Computed values

In experiments on InGaZnO4 (R-3m) at ambient pressure, the band gap is 3.5 eV (single crystal). At the DSH level, IGZO [R3m] (at 4 GPa) shows a computed band gap of 4.26 eV.
According to PET-OMat-S (machine-learned potential), RbY2TlSe4 [P-6m2] has a bulk elastic modulus of 36 GPa.
According to HSE06+BSE, strontium peroxide [Cmcm] (cell parameters taken from CaO2) has an E_B of the lowest-lying direct exciton of 2.589 eV.
At the SOGGA11-X level, AgTl3P2Se2 [P-4m2] (cell parameters taken from AgIn3P2Se2) (remark: doubtful: the run may have ended in a false, metastable or unconverged electronic or spin state) shows a computed band gap of 0.75 eV.
According to PBEsol0, Mg2Pb3S5 [R-3m] (+2% strain applied along the [1-100] axis) has a computed band gap of 1.22 eV.
According to DFT-r2SCAN, TiAg2In [Fm-3m] has a density of states within about 0.2 eV of the Fermi energy of 0.555 states/eV per atom, an avg. Fermi velocity v_F of 3.979 10⁵ m/s, a direction-averaged ω_p of 3.975 eV and a ρ_0λ averaged over transport directions of 13.90 10⁻¹⁶ Ω m².
According to DFT-PBEsol, GaB2N2P [I-4m2] (+2.4% biaxial strain in the (001) plane) (remark: without LO-TO splitting) has a highest Γ-point phonon frequency of 895 cm⁻¹.
At the DFT-r2SCAN level, Ce2N2S [P-3m1] (remark: doubtful) shows a harmonic average of the effective mass of holes over crystal directions of 1.187 m0.
According to SevenNet-0 (machine-learned potential), MgBeSnPbP2As2 [P1] has a cell volume per atom of 25.1 Å3/atom.
According to DFT-r2SCAN, Pb6CdSTe6 [R3m] has a harmonic average of the effective mass of holes over crystal directions of 0.222 m0.
At the DFT (LDA) level, Pb3MgSe2Te2 [R3m] (-1% biaxial strain in the (10-10) plane) shows a cell volume per atom of 27.9 Å3/atom.
When YPd2Sn (Fm-3m) at ambient pressure is measured, the volume is 18.81 Å³/atom (diffraction). According to DFT-r2SCAN, Heusler YPd2Sn (at 2.5 GPa) has a cell volume per atom of 18.9 Å3/atom.
According to vdW-DF-C09, ordered Mg0.5Hg0.5O [R-3m] has a wavenumber of the lowest-lying optical phonon at the Brillouin zone centre (negative if imaginary) of 121.4 cm⁻¹.
According to DFT-HSE06, SnSi4C3Ge2 [Cm] has an enthalpy of formation of 0.28 eV/atom.
According to DFT-r2SCAN, Hf3V2CN4 [P3m1] (cell parameters taken from Nb3V2CN4) (remark: doubtful) has a maximum atom-resolved spin moment of 0.510 μ_B.
According to DFT-HSE06, ordered In0.5Al0.5Bi [Pmmn] (cell parameters taken from InAlSb2) (remark: doubtful: it relaxed to a cell whose proportions differ from the given one's by over 8%; without LO-TO splitting) has a highest Γ-point phonon frequency of 252 cm⁻¹.
At the CHGNet 0.3.0 (machine-learned potential) level, SrRhF6 [R-3] (remark: without LO-TO splitting) shows a highest Γ-point phonon frequency of 524 cm⁻¹.
At the DFT-HSE06 level, TiRh5 [Cmmm] (at 5 GPa) shows a cell volume per atom of 13.5 Å3/atom.
At the DFT-PBEsol level, GaAl3PAs3 [P3m1] shows an enthalpy of formation of -0.43 eV/atom.
At the r2SCAN+D3(BJ) level, InGaSSe [R3m] shows an electron effective mass m* of 0.17 m0.
At the r2SCAN+D3(BJ) level, BaSnSeO6 [P312] shows an enthalpy of formation of -1.72 eV/atom.
At the DFT (LDA) level, V4WRu [P4/mmm] shows a density of states within about 0.4 eV of the Fermi energy of 0.729 states/eV per atom.
According to DFT (LDA), Nb2W2CN3 [P3m1] has a density of states within about 0.2 eV of the Fermi energy of 0.261 states/eV per atom.
According to optB88-vdW, CaSnTe2 [P1] has a cell volume per atom of 33.6 Å3/atom.